Calculations on ordered Ta$_{0.5}$Nb$_{0.5}$C in #187 with PET-OMat-S (machine-learned potential) yield an elastic constant C$_{44}$ of 59.74 GPa.

Calculations on TaNS in P4/nmm with PET-OMat-S (machine-learned potential) yield an elastic constant C$_{44}$ of 71.39 GPa, a ν$_{VRH}$ of 0.316, a polycrystalline longitudinal sound velocity of 5.674 km/s, a polycrystalline shear wave velocity of 2.944 km/s and a Debye characteristic temperature from elastic data of 418.0 K.

Calculations on ScInAl2O6 in R3 with PBEsol yield an elastic constant C$_{44}$ of 97.72 GPa, a ν$_{VRH}$ of 0.269, a polycrystalline longitudinal sound velocity of 7.896 km/s, a polycrystalline shear wave velocity of 4.441 km/s and a Debye characteristic temperature from elastic data of 683.1 K.

Calculations on InGaNAs in #156 with PET-OMat-S (machine-learned potential) yield an elastic constant C$_{44}$ of 22.63 GPa.

With PET-OMat-S (machine-learned potential), we obtain for ordered ZnS$_{0.8}$Se$_{0.2}$ in #160 an elastic constant C$_{44}$ of 27.81 GPa and a ν$_{VRH}$ of 0.289.

Calculations on RuFe2Ni in P4/mmm with PET-OMat-S (machine-learned potential) yield an elastic constant C$_{44}$ of 90.10 GPa.

Calculations on CeNi$_{2}$GaAs in #107 with MACE-MPA-0 (machine-learned potential) yield an elastic constant C$_{44}$ of 32.75 GPa.

With MACE-MPA-0+D3(BJ) (machine-learned potential), we obtain for rhombohedral LiNbO$_{3}$ in #161 an elastic constant C$_{44}$ of 42.74 GPa, a ν$_{VRH}$ of 0.285, a polycrystalline longitudinal sound velocity of 6.157 km/s, a polycrystalline shear wave velocity of 3.375 km/s and a Debye characteristic temperature from elastic data of 506.7 K. When it is measured, the C44 is 60 GPa (single crystal), the Poisson's ratio is 0.25, the longitudinal speed of sound is 6570 m/s, or 6.57 km/s, the transverse speed of sound is 3.777 km/s (trigonal, single crystal, 293 K, Hill average of single-crystal constants, adiabatic, resonance) and the Debye temperature is 569.2 K (293 K, from elastic constants, Hill average from single-crystal elastic constants, resonance).

With PET-OMAD-S (machine-learned potential), we obtain for Al$_{2}$NP in #160 an elastic constant C$_{44}$ of 53.33 GPa.

Calculations on CoAgCu$_{2}$ in #187 with MACE-MPA-0 (machine-learned potential) yield an elastic constant C$_{44}$ of 29.98 GPa, a ν$_{VRH}$ of 0.349, a polycrystalline longitudinal sound velocity of 4.314 km/s, a polycrystalline shear wave velocity of 2.075 km/s and a Debye characteristic temperature from elastic data of 292.1 K.

Calculations on ZrCo$_{6}$Si$_{6}$ in #191 with PET-OMat-S (machine-learned potential) yield an elastic constant C$_{44}$ of 108.5 GPa, a Γ-point frequency of the computational cell's topmost phonon branch of 511.3 cm⁻¹, a ν$_{VRH}$ of 0.245, a polycrystalline longitudinal sound velocity of 7.526 km/s, a polycrystalline shear wave velocity of 4.373 km/s and a Debye characteristic temperature from elastic data of 629.9 K.

Calculations on Mn$_{3}$CuAs$_{2}$ in #99 with PET-OMat-S (machine-learned potential) yield an elastic constant C$_{44}$ of 6.83 GPa.

Calculations on ordered InP$_{0.5}$As$_{0.5}$ in #156 with r2SCAN+rVV10 yield an elastic constant C$_{44}$ of 25.07 GPa, a ν$_{VRH}$ of 0.297, a polycrystalline longitudinal sound velocity of 4.508 km/s, a polycrystalline shear wave velocity of 2.424 km/s and a Debye characteristic temperature from elastic data of 269.3 K.

With PBE, we obtain for chalcopyrite CuInSe$_{2}$ an elastic constant C$_{44}$ of 30.53 GPa, a ν$_{VRH}$ of 0.321, a polycrystalline longitudinal sound velocity of 3.871 km/s, a polycrystalline shear wave velocity of 1.986 km/s and a Debye characteristic temperature from elastic data of 225.3 K. Experimentally, it has a Poisson's ratio of 0.35 (polycrystal, 295 K, from pulse-echo speeds of sound), a longitudinal speed of sound of 3.77 km/s (diamond-like, literature experiment), a transverse speed of sound of 2.1 km/s (diamond-like, literature experiment) and a Debye temperature of 228 K (calorimetric, adiabatic microcalorimetry from 2 K).

With MACE-MPA-0+D3(BJ) (machine-learned potential), we obtain for ordered Sn$_{0.5}$Si$_{0.5}$C in #156 an elastic constant C$_{44}$ of 71.54 GPa.

With PBE, we obtain for ScInGa$_{2}$O$_{6}$ in #146 an elastic constant C$_{44}$ of 60.68 GPa, a Γ-point frequency of the computational cell's topmost phonon branch of 610.7 cm⁻¹, a mixing energy relative to ScIn$_{3}$O$_{6}$ and ScGa$_{3}$O$_{6}$ in the R3 structure of 10.21 meV atom⁻¹, a ν$_{VRH}$ of 0.314, a polycrystalline longitudinal sound velocity of 6.614 km/s and a polycrystalline shear wave velocity of 3.444 km/s.

With PET-OMAD-S (machine-learned potential), we obtain for Ta$_{4}$WC$_{5}$ in #87 an elastic constant C$_{44}$ of 103.2 GPa.

Calculations on InSbSe$_{3}$ in #160 with PET-MAD-S 1.6+D3(BJ) (machine-learned potential) yield an elastic constant C$_{44}$ of 11.20 GPa and a ν$_{VRH}$ of 0.340.

Calculations on ordered Ge$_{2.5}$Si$_{1.5}$C in #160 with MACE-MPA-0 (machine-learned potential) yield an elastic constant C$_{44}$ of 29.64 GPa, a ν$_{VRH}$ of 0.312, an empirical-model Hv of 5.059 GPa, a polycrystalline longitudinal sound velocity of 5.261 km/s, a polycrystalline shear wave velocity of 2.752 km/s and a Debye characteristic temperature from elastic data of 351.7 K.

Calculations on Co$_{3}$Ni in #123 with MEAM (force field) yield an elastic constant C$_{44}$ of 103.1 GPa, a ν$_{VRH}$ of 0.308, a polycrystalline longitudinal sound velocity of 5.973 km/s, a polycrystalline shear wave velocity of 3.148 km/s and a Debye characteristic temperature from elastic data of 470.8 K.

With PET-OMat-S (machine-learned potential), we obtain for La$_{3}$Sc in #194 an elastic constant C$_{44}$ of 9.37 GPa.

Calculations on LaSiGeTaO8 in I-4m2 with MACE-MPA-0+D3(BJ) (machine-learned potential) yield an elastic constant C$_{44}$ of 78.67 GPa, a Γ-point frequency of the computational cell's topmost phonon branch of 1012 cm⁻¹, a mixing energy relative to LaSi$_{2}$TaO$_{8}$ and LaGe$_{2}$TaO$_{8}$ in the I$\bar{4}$m2 structure of -11.78 meV atom⁻¹, a ν$_{VRH}$ of 0.321, a polycrystalline longitudinal sound velocity of 7.037 km/s and a polycrystalline shear wave velocity of 3.610 km/s.

With PBEsol, we obtain for AgInTe$_{2}$ in #115 an elastic constant C$_{44}$ of 19.57 GPa, a ν$_{VRH}$ of 0.361, a polycrystalline longitudinal sound velocity of 3.234 km/s, a polycrystalline shear wave velocity of 1.506 km/s and a Debye characteristic temperature from elastic data of 157.4 K. In the lab, AgInTe2 (chalcopyrite, I-42d) shows a Debye temperature of 156 K (calorimetric, 0 K value, low-temperature specific heat). In the lab, AgInTe2 (diamond-like, I-42d) shows a longitudinal speed of sound of 3.159 km/s (ceramic, ultrasonic resonance interference) and a transverse speed of sound of 1.516 km/s (ceramic, ultrasonic resonance interference).

Calculations on PtBi$_{2}$ in #139 with MACE-MPA-0 (machine-learned potential) yield an elastic constant C$_{44}$ of 5.66 GPa, a ν$_{VRH}$ of 0.405, a polycrystalline longitudinal sound velocity of 2.027 km/s, a polycrystalline shear wave velocity of 0.811 km/s and a Debye characteristic temperature from elastic data of 92.52 K. Measurements on PtBi2 (cubic beta phase, Pa-3) find a Debye temperature of 199 K (single crystal, calorimetric, relaxation calorimetry).